First-principles data

According to HSE, an Al4CaNi2Sc(010) slab [Amm2] (6.0 Å film) has a mean density of states in a window of roughly ±0.2 eV centred on EF of 0.576 states/eV per atom.

According to r²SCAN, a Se-for-Al substitution (Se_Al) in B8 aluminum phosphide (1 in 18) has a mean density of states in a window of roughly ±0.4 eV centred on EF of 0.087 states/eV per atom.

At the r²SCAN level, a neutral Mo-on-Ta antisite defect (Mo_Ta) (site 2 of 8) in Mo5Ta11 [Pm] (32-atom cell, Ta-rich) shows a defect formation energy of -0.15 eV.

At the r2SCAN+D3(BJ)-ATM+SOC level, a Mg-for-Ir substitution (Mg_Ir) in Cu3Au-type Ir3Nb (8.33% Mg) shows a mean density of states in a window of roughly ±0.4 eV centred on EF of 0.458 states/eV per atom.

According to r²SCAN, a Pd-for-Pt substitution (Pd_Pt) in Mo5NbPt2 [P-4m2] (1 in 8) has an energy of substitution of 0.89 eV.

According to HSE, an Al-for-Ni substitution (Al_Ni) (site 3 of 3) in Ba6Ni5O15 [R32] (1 in 5) has a calculated ε(lowest unoccupied) − ε(highest occupied) of 2.044 eV, a M_tot per cell of 3 μB and a largest on-site spin moment of 1.923 μB.

At the SevenNet-l3i5 (machine-learned potential) level, a neutral Cs monovacancy (V_Cs) in Ag2Cs2HfSe4 [C222] (36-atom cell, from the pure elements) shows a defect formation energy of 2.33 eV.

At the DD-r2SCANH level, a Be-for-Cu substitution (Be_Cu) (site 1 of 5) in Cu2O4W [P-1] (1 in 8) (remark: doubtful) shows a calculated widest band gap in the vicinity of the Fermi level of 1.450 eV. In experiments on undoped Cu2O4W (P1), the band gap is 1.97 eV (powder, diffuse reflectance).

According to PET-OMat-S (machine-learned potential), Ge2NiPd2Ru [P42/nmc] has an E_f of -0.32 eV per atom.

According to LDA, a neutral Bi-on-In antisite defect (Bi_In) in BiHInRb [R3m] (32-atom cell, from the pure elements) (remark: doubtful: it includes the strain energy of another functional's geometry) has a defect formation energy of 0.96 eV.

At the r²SCAN level, Bi3Cu4Ge2Hf4SbSi2 [Fmm2] shows a mean density of states in a window of roughly ±0.4 eV centred on EF of 0.255 states/eV per atom and an alloy formation enthalpy from the P-4m2 parent compounds Hf2Cu2GeSiSb2 and Hf2Cu2GeSiBi2 of 1.979 meV per atom.

According to HSE, a neutral Ta self-interstitial (Ta_i) in O4Sr2Ta [I4/mmm] (35-atom cell) (remark: doubtful: the average over energy may be far from the value at the Fermi level itself, and can even change the other way) has a mean density of states in a window of roughly ±0.4 eV centred on EF of 0.069 states/eV per atom.